{"compound": "bcc Fe", "system": "at 8 GPa", "observed": "Fe (Im-3m) at ambient pressure: ordered moment 2.2 μB (for Fe, polarized neutron diffraction), plasma energy 3.94 eV (from infrared Drude fit, optical)", "method": "DFT (PBEsol)", "DOS within ~0.2 eV of E_F [states/eV per atom]": 0.943, "average band velocity magnitude at E_F [10⁵ m/s]": 4.108, "spin polarisation in the vicinity of the Fermi level [%]": 46.52, "maximum spin magnetic moment on a single atom [μB]": 2.188, "unscreened plasma energy averaged over polarisation directions [eV]": 6.877, "orientation-averaged ρλ product [10⁻¹⁶ Ω m²]": 5.252}
{"compound": "CdMgSSe", "space_group": "#156", "method": "DFT (PBE)", "cell volume per atom [Å³/atom]": 26.4}
{"compound": "ordered Sn₀.₅Si₀.₅O₂", "space_group": "#3", "system": "(001) plane strained biaxially by -1%", "method": "SevenNet-0 (machine-learned potential)", "ΔE vs. the undeformed cell [meV atom⁻¹]": 0.435, "average in-plane normal stress (+ tensile, − compressive) [GPa]": -0.444}
{"compound": "PtGe", "space_group": "F-43m", "method": "DFT (PBEsol)", "DOS within ~0.2 eV of E_F [states/eV per atom]": 0.424, "average band velocity magnitude at E_F [10⁵ m/s]": 9.451, "elastic stiffness coefficient c11 [GPa]": 114.7, "elastic stiffness coefficient c12 [GPa]": 116.1, "elastic stiffness coefficient c44 [GPa]": -4.33}
{"compound": "MnFe₄Ni₁₁", "space_group": "#8", "method": "MEAM (force field)", "lowest zone-centre optic mode frequency (negative when imaginary) [cm⁻¹]": 74.86}
{"compound": "BaSrHfTiO6", "space_group": "Pmmm", "method": "DFT (PBEsol)", "a-axis lattice constant [angstrom]": 4.053, "length of lattice vector b [angstrom]": 5.687, "lattice parameter c [angstrom]": 5.691, "crystal density [g/cm³]": 6.928, "avg. NN distance r_NN [angstrom]": 2.153, "minimum first-shell distance around Ba [angstrom]": 2.844}
{"compound": "LaMoGe₃", "space_group": "#194", "method": "MACE-MPA-0 (machine-learned potential)", "elastic stiffness coefficient c44 [GPa]": 44.22, "ν (Hill average)": 0.303, "polycrystalline longitudinal sound velocity [km/s]": 4.920, "speed of sound (shear waves, polycrystal) [km/s]": 2.616, "elastic Debye temperature θ_D [K]": 320.2}
{"compound": "Cs2SnI6", "space_group": "Fm-3m", "system": "-1.5% uniaxial strain along [111]", "observed": "unstrained Cs2SnI6 (Fm-3m): volume 43.67 Å³/atom (293 K, diffraction)", "method": "PET-OMat-S (machine-learned potential)", "cell volume per atom [Å³/atom]": 48.5}
{"compound": "ZnS", "space_group": "P63mc", "system": "-1.6% biaxial strain in the (0001) plane", "observed": "ZnS (sphalerite, F-43m): band gap 3.8 eV (p-type)", "method": "r2SCAN meta-GGA", "calculated smallest valence-to-conduction band gap at the same k-point [eV]": 2.760}
{"compound": "L10 PdNi", "method": "DFT (PBEsol)", "cell volume per atom [Å³/atom]": 12.6}
{"compound": "Pd₃Ag₃Sn₂", "space_group": "#25", "method": "PET-MAD-S 1.6 (machine-learned potential)", "modulus of rigidity (Hill average) [GPa]": 27.00, "isotropic Young's modulus in the Voigt–Reuss–Hill (VRH) scheme [GPa]": 74.71, "ν (Hill average)": 0.384, "polycrystalline longitudinal sound velocity [km/s]": 3.681, "speed of sound (shear waves, polycrystal) [km/s]": 1.599, "elastic Debye temperature θ_D [K]": 207.9}
{"compound": "Cs₂Pt₃S₂Se₂", "space_group": "#42", "method": "SevenNet-l3i5 (machine-learned potential)", "lowest zone-centre optic mode frequency (negative when imaginary) [cm⁻¹]": 37.93}